Simulation summary

Crystal, Symmetry, Case, observed, Functional, Remark, Result
zinc oxide ZnO, "R-3m, rhombohedral", on the lattice of NiO, "unstrained ZnO (P63mc): Young's modulus = 123.5 GPa (bulk reference value, conventional grain size); unstrained ZnO (hexagonal, P63mc): shear modulus = 45 GPa (polycrystal, 293 K), Poisson's ratio = 0.358 (293 K, polycrystal average from single-crystal data)", SevenNet-l3i5 (machine-learned potential), -, Hill shear modulus 79.24 GPa; Hill-averaged Young's modulus 214.4 GPa; single-crystal elastic constant C11 355.8 GPa; single-crystal elastic constant C12 185.8 GPa; single-crystal elastic constant C44 75.59 GPa; isotropic Poisson ratio (VRH) 0.353
Ga2AlP2As, "P3m1, trigonal", -, -, PET-OMAD-S (machine-learned potential), -, Hill shear modulus 41.29 GPa; Hill-averaged Young's modulus 104.6 GPa; single-crystal elastic constant C11 138.5 GPa; single-crystal elastic constant C12 47.87 GPa; single-crystal elastic constant C13 38.11 GPa; single-crystal elastic constant C33 147.2 GPa
strontium hafnium tantalum oxide Sr2HfTaO6, "C2/m, monoclinic", -, -, MACE-MPA-0 (machine-learned potential), -, Hill shear modulus 47.98 GPa; Hill-averaged Young's modulus 130.7 GPa; isotropic Poisson ratio (VRH) 0.362; longitudinal wave velocity of the polycrystalline aggregate 5.372 km s⁻¹; shear sound speed (polycrystalline) 2.501 km s⁻¹; Debye temperature derived from elastic moduli 350.8 K
Nb3Al5 intermetallic, "Pmmm, orthorhombic", -, -, PET-OMAD-S (machine-learned potential), -, Hill shear modulus 79.38 GPa; Hill-averaged Young's modulus 197.5 GPa; isotropic Poisson ratio (VRH) 0.244; longitudinal wave velocity of the polycrystalline aggregate 6.623 km s⁻¹; shear sound speed (polycrystalline) 3.853 km s⁻¹; Debye temperature derived from elastic moduli 504.5 K
BAlSb2, "P-4m2, tetragonal", -, -, GGA-PBE, "doubtful: the k-mesh, or the interpolation on it, may be too coarse", Hill shear modulus 36.07 GPa; Hill-averaged Young's modulus 91.53 GPa; single-crystal elastic constant C11 104.6 GPa; single-crystal elastic constant C12 44.18 GPa; isotropic Poisson ratio (VRH) 0.269; HV (empirical estimate) 5.446 GPa
PbTe, Fm-3m, at 4 GPa, "PbTe (Fm-3m) at ambient pressure: shear modulus = 23.1 GPa, Young's modulus = 56.9 GPa; PbTe (altaite, Fm-3m) at ambient pressure: C11 = 107.95 GPa (298 K), C44 = 13.43 GPa (298 K); PbTe (Fm-3m) at ambient pressure: C12 = 7 GPa (single crystal, 300 K)", WC, -, Hill shear modulus 33.34 GPa; Hill-averaged Young's modulus 85.71 GPa; single-crystal elastic constant C11 182.7 GPa; single-crystal elastic constant C12 8.42 GPa; single-crystal elastic constant C44 15.21 GPa
cubic Laves phase YAl2, -, -, C11 = 171 GPa, GGA-PBE, -, Hill shear modulus 59.69 GPa; Hill-averaged Young's modulus 143.4 GPa; single-crystal elastic constant C11 172.4 GPa; single-crystal elastic constant C12 33.63 GPa; single-crystal elastic constant C44 53.97 GPa; isotropic Poisson ratio (VRH) 0.201
Nb3VC3Si, "P3m1, trigonal", -, -, PET-OMAD-S (machine-learned potential), -, Hill shear modulus 126.3 GPa; Hill-averaged Young's modulus 319.5 GPa; single-crystal elastic constant C11 363.4 GPa; single-crystal elastic constant C12 136.0 GPa; single-crystal elastic constant C13 175.8 GPa; single-crystal elastic constant C33 341.5 GPa
2H-SiC, -, -, "SiC (6H, P63mc): Poisson's ratio = 0.17, Knoop hardness = 24.32 GPa; SiC (phase not stated): shear modulus = 168 GPa (298 K), longitudinal speed of sound = 11400 m/s; SiC (α, P63mc): Young's modulus = 450 GPa (pressureless-sintered dense commercial ceramic)", SevenNet-l3i5 (machine-learned potential), -, Hill shear modulus 122.8 GPa; Hill-averaged Young's modulus 309.7 GPa; ΔE relative to R3m 1.34 meV per atom; isotropic Poisson ratio (VRH) 0.261; HV (empirical estimate) 18.54 GPa; longitudinal wave velocity of the polycrystalline aggregate 10.94 km s⁻¹
magnesium cadmium oxide MgCd2O3, "P3m1, trigonal", -, -, GGA-PBE, -, Hill shear modulus 23.99 GPa; Hill-averaged Young's modulus 66.40 GPa; single-crystal elastic constant C11 129.9 GPa; single-crystal elastic constant C12 70.35 GPa; single-crystal elastic constant C13 72.63 GPa
Sr2AgO6I, "Fm-3m, cubic", -, -, MACE-MPA-0 (machine-learned potential), -, Hill shear modulus 30.46 GPa; Hill-averaged Young's modulus 82.27 GPa; single-crystal elastic constant C11 151.4 GPa; single-crystal elastic constant C12 61.93 GPa; single-crystal elastic constant C44 23.44 GPa; isotropic Poisson ratio (VRH) 0.351
Ti2Si3C5, "P3m1, trigonal", -, -, GGA-PBEsol, -, Hill shear modulus 89.87 GPa; Hill-averaged Young's modulus 234.0 GPa; single-crystal elastic constant C11 366.1 GPa; single-crystal elastic constant C12 110.1 GPa; single-crystal elastic constant C13 115.6 GPa